Calculated properties

With r²SCAN, we obtain for the rhombohedral CoAgCu2 (11-20) surface in #160 (5.2 Å slab) a mean nearest-neighbor separation of 2.441 Å, a film thickness t from the outermost nuclear positions of 4.397 Å and a minimum atomic pair distance r_min of 2.300 Å. With GGA-PBEsol, we obtain for Se on the S site (8-fold site) in tetragonal cerium disulfide in #129 (site fraction 1/16) a density of states within about 0.4 eV of the Fermi energy of 3.021 states/eV per atom, a spin polarization P close to the Fermi level of 18.11 % and a largest atomic spin magnetic moment of 0.205 μB. Calculations on GaAlPAs in Pmm2 with LDA yield a calculated widest DOS gap near the Fermi level EF of 1.142 eV and a calculated highest occupied to lowest unoccupied eigenvalue gap of 1.142 eV. Calculations on the trigonal MnFe2Ni (11-20) surface in #156 (7.3 Å slab) with MS0 yield a total magnetic moment per atom of 2.64 μB per atom. Calculations on monoclinic InGa5P6 in #3 with HSE06 yield a calculated widest DOS gap near the Fermi level EF of 2.299 eV and a calculated highest occupied to lowest unoccupied eigenvalue gap of 2.299 eV. Calculations on Hf4SSe6Te in P3m1 with SG4 yield a density of states within about 0.4 eV of the Fermi energy of 0.155 states/eV per atom. Calculations on tetragonal USiS in #129 with PBEsol+D4 yield a density of states within about 0.4 eV of the Fermi energy of 1.592 states/eV per atom, a spin polarization P close to the Fermi level of 51.47 % and a largest atomic spin magnetic moment of 1.365 μB. With r²SCAN+SOC, we obtain for Sc on the Ta site in orthorhombic TaSi3C4 in #38 (site fraction 1/4) a density of states within about 0.4 eV of the Fermi energy of 0.195 states/eV per atom. Calculations on the metallic silver (311) surface (8.6 Å slab) with r²SCAN yield an E_vac − EF of 4.17 eV. As measured, Ag (Fm-3m) has a work function of 4.46 eV (average value). Calculations on the (10-10) surface of CrRh5 in P-62m (16.0 Å film) with r²SCAN+rVV10 yield an E_vac − EF of 4.56 eV. Calculations on pyrite-type palladium diselenide with r²SCAN yield a calculated VBM–CBM gap of 0.00 eV. As measured, PdSe2 (layered pentagonal, Pbca) has a band gap of 0.5 eV (optical transmission and reflection). With HSE06, we obtain for the double perovskite Ca2FeOsO6 (010) surface (8.3 Å slab) (remark: doubtful) a conduction band minimum below the vacuum level of 4.54 eV.